Computed values

CuAuI2 in No. 12 by HSE → calculated smallest direct gap 2.55 eV
Ga2HfCl6 in No. 225 by HSE → calculated smallest direct gap 4.83 eV
CsWBr6 in R-3 by HSE → calculated smallest direct gap 1.06 eV
cesium bromodichloride in No. 205 by HSE → calculated smallest direct gap 3.99 eV
rubidium silver bismuth chloride in No. 87 by HSE → calculated smallest direct gap 3.96 eV
Cs3PdH5 in P4/mbm by HSE → calculated smallest direct gap 3.38 eV
pyrochlore Lu2Ti2O7 in Fd-3m by r2SCANh → calculated smallest direct gap 4.10 eV, ρ 7.45 g/cm3 [measured: density = 7290 kg/m³, or 7.29 g/cm³]
Ni6MoO8 in No. 225 by r2SCAN+U → calculated smallest direct gap 1.64 eV
NaLi2B2O4F in No. 72 by r²SCAN → calculated smallest direct gap 5.83 eV
KNaAl2S4 in I-4 by HSEsol → calculated smallest direct gap 4.55 eV, ρ 2.18 g/cm3, energy relative to competing phases 40 meV per atom
CuZn2GaS4 in No. 82 by HSE → calculated smallest direct gap 2.52 eV
CsTaB2O6 in No. 31 by HSE → calculated smallest direct gap 5.37 eV, ρ 4.89 g/cm3
HgZr2O4F2 in No. 44 by r2SCANh → calculated smallest direct gap 4.96 eV, ρ 7.14 g/cm3, energy relative to competing phases 39 meV per atom
Ba5PHF8 in No. 99 by HSE → calculated smallest direct gap 2.78 eV
LiSnCl3 in R3c by HSE → calculated smallest direct gap 4.65 eV
Ra3In2O5Cl2 in I4/mmm by HSE → calculated smallest direct gap 3.38 eV
AcBr3 in P63/m by HSE → calculated smallest direct gap 5.20 eV
Rb2TlInTe4 in I-4 by HSE → calculated smallest direct gap 1.30 eV
Sr2Th3Pa2O13 in No. 166 by r²SCAN → calculated smallest direct gap 2.70 eV
LaAlH6 in No. 166 by HSE → calculated smallest direct gap 4.04 eV, ρ 3.72 g/cm3, energy relative to competing phases -44 meV per atom
Bi2O2Te in I4/mmm by HSE → calculated smallest direct gap 1.72 eV
Lu2Si2O7 in C2/m by HSE → calculated smallest direct gap 6.49 eV [measured: optical gap = 7.15 eV (10 K, exciton peak in synchrotron VUV luminescence excitation)]
Tl2CdGeTe4 in No. 121 by r²SCAN → calculated smallest direct gap 0.76 eV
LiCa2YO4 in Fmm2 by HSE → calculated smallest direct gap 5.77 eV